DFT results

We ran PET-OMat-S (machine-learned potential) on Ca2LaY (space group P4mm) (remark: without LO-TO splitting) and found that its top optical phonon is 155 cm⁻¹.
When BN (space group P-6m2) (-4.5% uniaxial strain along [1-100], other dimensions held) is calculated with rev-vdW-DF2 (remark: without LO-TO splitting), the top optical phonon is 1493 cm⁻¹. When unstrained BN (hexagonal, AA' stacking, P63/mmc) is measured, the highest zone-centre phonon is 1366 cm⁻¹ (Raman spectroscopy).
When SnSb2Te4 (space group R-3m) is calculated with r2SCAN+rVV10 (remark: without LO-TO splitting), the top optical phonon is 166 cm⁻¹. Experiment gives it a highest zone-centre phonon of 162.4 cm⁻¹ (rhombohedral septuple-layer, single crystal, 300 K, Raman).
When MnIrCoGe (space group F-43m) (at 9 GPa) is calculated with PBEsol (remark: without LO-TO splitting), the top optical phonon is 269 cm⁻¹.
We ran r2SCAN on ordered CaZn0.75Hg0.25As (space group P1) (remark: without LO-TO splitting) and found that its top optical phonon is 223 cm⁻¹.
When InGa2Al3Sb6 (space group P3m1) (+2% biaxial strain in the (11-20) plane) is calculated with r2SCAN (remark: without LO-TO splitting), the top optical phonon is 316 cm⁻¹.
We ran PBEsol on HfMnRu2 (space group P4/mmm) (on the lattice of NbMnRu2) (remark: without LO-TO splitting) and found that its top optical phonon is 261 cm⁻¹.
When AlNaSe2 (space group C2/c) (+1.6% biaxial strain in the (001) plane) is calculated with HISS (remark: without LO-TO splitting), the top optical phonon is 439 cm⁻¹.
We ran r2SCAN on Cu2Rh (space group P-3m1) (remark: without LO-TO splitting) and found that its top optical phonon is 248 cm⁻¹.
When AuHfZn4 (space group P6/mmm) is calculated with PBEsol (remark: without LO-TO splitting), the top optical phonon is 227 cm⁻¹.
We ran r2SCAN on BiYF6 (space group Fm-3m) (remark: without LO-TO splitting) and found that its top optical phonon is 572 cm⁻¹.
When ε-NTa (space group P-62m) (+1.6% biaxial strain in the (0001) plane, other dimensions held) is calculated with PBEsol (remark: without LO-TO splitting), the top optical phonon is 659 cm⁻¹.
We ran PET-OMat-S (machine-learned potential) on Co3Te4V (space group P-43m) (remark: without LO-TO splitting) and found that its top optical phonon is 275 cm⁻¹.
We ran r2SCAN on BiCa4ISe2 (space group I4/mmm) (remark: without LO-TO splitting) and found that its top optical phonon is 210 cm⁻¹.
When BiBrS (space group P3m1) is calculated with rev-vdW-DF2 (remark: without LO-TO splitting), the top optical phonon is 250 cm⁻¹. In the lab, BiBrS (Pnma) shows a highest zone-centre phonon of 286.7 cm⁻¹ (Raman spectroscopy).
We ran HSE06+D3 on SSeSi (space group Ima2) (remark: without LO-TO splitting) and found that its top optical phonon is 603 cm⁻¹.
When ordered In0.5Ga0.5S (space group I4/mcm) is calculated with r2SCAN (remark: without LO-TO splitting), the top optical phonon is 397 cm⁻¹.
When Al2AuCuO4 (space group P-6m2) (at 4 GPa) is calculated with HSE06 (remark: without LO-TO splitting), the top optical phonon is 859 cm⁻¹.
We ran r2SCAN on Ge3Pb (space group Cmcm) (remark: without LO-TO splitting) and found that its top optical phonon is 260 cm⁻¹.
We ran rVV10 on CaN2Cl2 (space group C2/m) (+1.6% biaxial strain in the (001) plane) (remark: without LO-TO splitting) and found that its top optical phonon is 2311 cm⁻¹.
When GaNaSe2 (space group P-3m1) is calculated with BEEF-vdW (remark: without LO-TO splitting), the top optical phonon is 263 cm⁻¹.
We ran r2SCAN on AtH4N (space group Imm2) (remark: without LO-TO splitting) and found that its top optical phonon is 3417 cm⁻¹.
When La3TlC (space group Pm-3m) is calculated with PET-OMAD-S (machine-learned potential) (remark: without LO-TO splitting), the top optical phonon is 113 cm⁻¹.
We ran PET-OMAD-S (machine-learned potential) on Ti3Ta2NbC6 (space group P-3m1) (remark: without LO-TO splitting) and found that its top optical phonon is 706 cm⁻¹.